Calculated properties

## tetragonal ordered Ba0.5Ca0.5TiO3 [P4/mmm], in the BaSrTi2O6 lattice
PBEsol results
lowest optical phonon at the zone centre (negative if imaginary): -156.6 cm⁻¹
mean electronic relative permittivity: 6.575
long-wavelength refractive index (mean over directions): 2.564
birefringence (extraordinary less ordinary index): 0.008

## trigonal Cr2 P4 Pd1 Ru1 [P-3m1]
PBE results
volume: 13.7 Å³ per atom

## TiV2 [Fd-3m], on the lattice of HfV2
PBEsol results
magnetic moment: 0.41 μB per atom

## tetragonal Ca1 Cd1 O2 [P4/mmm], in the CaCuO2 lattice
PBE results
theoretical band gap: 0.00 eV
experiment: unstrained Cd0.5Ca0.5O (alloy, Fm-3m): optical gap 2.83 eV